Computed values

When InMnGe [P4/nmm] is calculated with PBEsol, the elastic constant C13 is 50.15 GPa, the elastic constant C33 is 203.7 GPa, the elastic constant C44 is 52.46 GPa, the largest spin moment on one atom is 2.247 μB, the Poisson's ratio (Hill average) is 0.269 and the longitudinal speed of sound in a polycrystal is 4.470 km/s.
When FeCo5Ga2 [I4/mmm] (uniaxially strained by -1% along [100]) is calculated with PBEsol, the lattice constant c is 11.48 Å, the density is 9.037 g/cm³, the mean distance to the nearest neighbour is 2.426 Å, the shortest distance from Co to its first shell of neighbours is 2.411 Å, the longest distance from Co to its first shell of neighbours is 2.970 Å and the mean transverse strain is 0.348 %.
When Sr3MoO6 [P2_1/c] is calculated with r²SCAN, the lattice constant a is 5.822 Å, the lattice constant b is 6.078 Å, the lattice constant c is 10.17 Å, the density is 5.111 g/cm³, the mean distance to the nearest neighbour is 2.092 Å and the β of the conventional cell is 124.8 °.
When K3SbO4 [P-43n] ((001) biaxial strain, ε = -4.5%) is calculated with HSE06+BSE, the binding energy of the lowest direct exciton is 1.594 eV, the energy of the lowest bright exciton is 3.700 eV and the refractive index at 589 nm with excitons is 1.758.
We ran WC on TiTaRu3Al3 [Pmm2] and found that its density of states within about 0.2 eV of the Fermi level is 0.668 states/eV per atom.
We ran BLYP on Cu6Sn2BiSb [P-6m2] (remark: doubtful: the k-mesh, or the interpolation on it, may be too coarse) and found that its density of states within about 0.2 eV of the Fermi level is 0.316 states/eV per atom.
When TaFeNi2 [P4/mmm] is calculated with EAM (force field), the volume is 12.0 Å³ per atom.
We ran r2SCAN+D3(BJ) on Sn3SSe3Te2 [P3m1] and found that its formation energy is -0.32 eV per atom.
We ran PBEsol on CoRuCu10 [Pm] (remark: doubtful) and found that its largest spin moment on one atom is 1.283 μB.
We ran PET-OMat-S (machine-learned potential) on TaTiIr10 [Pmmm] ((001) biaxial strain, ε = +1%) and found that its volume is 14.9 Å³ per atom.
We ran r²SCAN on BeHg4Te5 [I-4] ((001) biaxial strain, ε = +0.8%) and found that its energy relative to the unstrained cell is 0.583 meV/atom and its mean in-plane stress, positive in tension is 0.373 GPa.
We ran HSE06 on RbCdCl2Br [P4/mmm] (uniaxially strained by +2% along [001]) and found that its mean electron effective mass is 0.24 electron masses.
When Sb2Te3 [R-3c] is calculated with HSE06, the volume is 35.9 Å³ per atom. Experimentally, Sb2Te3 (R-3m) has a volume of 31.97 Å³/atom (302 K, diffraction).
We ran HSE06 on tin carbide [R3m] and found that its formation energy is 0.77 eV per atom.
We ran PBEsol on MnPd3Zn4 [P4/mmm] (+2% biaxial strain in the (001) plane) and found that its volume is 13.7 Å³ per atom.
When HgHF [P4/nmm] is calculated with PBEsol+D3, the formation energy is -0.44 eV per atom.
When FeRhPdMn [I-4m2] (at 9 GPa) is calculated with r²SCAN (remark: doubtful: it relaxed to a cell whose proportions differ from the given one's by over 8%), the density of states within about 0.2 eV of the Fermi level is 0.420 states/eV per atom, the mean Fermi velocity is 4.746 10⁵ m/s, the spin polarisation near the Fermi level is 21.93 % and the largest spin moment on one atom is 3.944 μB.
We ran PET-MAD-S 1.6 (machine-learned potential) on Hf3GeN [Cmcm] (+0.8% biaxial strain in the (100) plane) and found that its volume is 16.3 Å³ per atom.
When GeSnO3 [R3m] is calculated with PBEsol (remark: doubtful: two programs disagree under PBEsol), the volume is 13.7 Å³ per atom.
When HgZn5S5Se [P3m1] (-2.4% uniaxial strain along [0001], other dimensions held) is calculated with M11, the calculated smallest direct gap is 6.808 eV and the median energy of the optical transitions is 12.11 eV.
We ran SevenNet-0 (machine-learned potential) on BaSrLaNbO6 [Cm] and found that its formation energy is -3.01 eV per atom.
When BaGe7P10 [P1] (in the unit cell of BaSi7P10) is calculated with r²SCAN, the mean distance to the nearest neighbour is 2.349 Å and the mean distance from the Ge site to its 4 nearest neighbours is 2.310 Å.
When rocksalt indium arsenide [Fm-3m] (at 1 GPa) is calculated with LDA, the density of states within about 0.2 eV of the Fermi level is 0.532 states/eV per atom, the mean Fermi velocity is 8.966 10⁵ m/s, the shear modulus (Hill average) is 33.46 GPa, the Young's modulus (Hill average) is 88.52 GPa, the elastic constant C11 is 173.9 GPa and the elastic constant C12 is 38.02 GPa. When InAs (F-43m) at ambient pressure is measured, the Young's modulus is 76 GPa (polycrystal). When InAs (zincblende, F-43m) at ambient pressure is measured, the shear modulus is 31.4 GPa (isotropic polycrystal average).
We ran HSE06 on ScInPo2 [P-3m1] and found that its density of states within about 0.2 eV of the Fermi level is 0.087 states/eV per atom.